DFT results

* RbK4AgAs2 (R-3m, #166): r2SCAN meta-GGA volume 32.9 Å³/atom
* coesite (silica), -0.8% uniaxial deformation along [001]: HSE06 hybrid DFT volume 11.5 Å³/atom; vs experiment: unstrained SiO2 (C2/c): volume = 11.39 Å³/atom (diffraction)
* RbCr$_{5}$S$_{8}$ (C2/m), +0.5% equibiaxial strain in (001): r2SCAN meta-GGA volume 19.2 Å³/atom; vs experiment: unstrained RbCr5S8 (C2/m): volume = 18.40 Å³/atom (diffraction)
* V$_{2}$AuAl (I4/mmm): rSCAN volume 14.3 Å³/atom
* Hf$_{2}$ZnAl (Pmmm): DFT (PBEsol) volume 17.8 Å³/atom
* Ru$_{2}$MoAl$_{7}$Co (Cm): DFT (PBEsol) volume 13.9 Å³/atom
* CdInAsTe (R3m): DFT (PBEsol) volume 31.1 Å³/atom
* PdPt4 (C2/m), -0.5% uniaxial strain along [010]: DFT (PBEsol) volume 14.9 Å³/atom
* C49 TiSi2 (Cmcm): PET-OMat-S (machine-learned potential) volume 14.4 Å³/atom; vs experiment: TiSi2 (Fddd): volume = 14.14 Å³/atom (diffraction)
* Zr$_{4}$Ir$_{4}$Si$_{3}$Ge (Pm), -1.5% uniaxial deformation along [100]: MACE-MPA-0 (machine-learned potential) volume 16.4 Å³/atom
* SrRuFeO$_{6}$ (P$\bar{3}$1c): DFT (PBEsol) (remark: doubtful) volume 12.8 Å³/atom
* In$_{3}$GaS$_{4}$ (Cm), +1% equibiaxial strain in (100): r2SCAN+D3(BJ) volume 25.5 Å³/atom
* UTi$_{2}$ (Fd$\bar{3}$m): DFT (PBEsol) volume 17.8 Å³/atom
* HfTi$_{4}$N$_{5}$ (I4/mmm): PET-MAD-S 1.6 (machine-learned potential) volume 10.0 Å³/atom
* InCr4NiSe8 (F-43m), +0.75% uniaxial strain along [001]: MACE-MPA-0 (machine-learned potential) volume 21.3 Å³/atom
* FeCoNi$_{3}$ (R3m), P = 4 GPa: PET-OMat-S (machine-learned potential) volume 10.4 Å³/atom
* LiUO$_{3}$ (R$\bar{3}$c): PBEsol+U volume 13.1 Å³/atom
* NbPt$_{3}$ (Pm$\bar{3}$m), -0.75% uniaxial deformation along [001]: r2SCAN+SOC volume 15.6 Å³/atom; vs experiment: unstrained NbPt3 (P21/m): volume = 15.35 Å³/atom (diffraction)
* MgRh$_{2}$S$_{4}$ (Fd$\bar{3}$m): r2SCAN meta-GGA volume 18.4 Å³/atom
* BiAs$_{3}$Se$_{6}$ (P2$_{1}$/m), +1.5% equibiaxial strain in (001): r2SCAN meta-GGA volume 27.1 Å³/atom
* Ir$_{3}$GaGe$_{2}$ (P6/mmm): MACE-MPA-0 (machine-learned potential) volume 17.1 Å³/atom
* C16H16N2S4 (P-1): HSE06+D3 volume 11.0 Å³/atom
* In$_{5}$Ga$_{2}$PSb$_{6}$ (R3m), -1% equibiaxial strain in (0001): DFT (PBEsol) volume 31.1 Å³/atom
* Al3PtCu4 (P2/m): r2SCAN meta-GGA volume 13.1 Å³/atom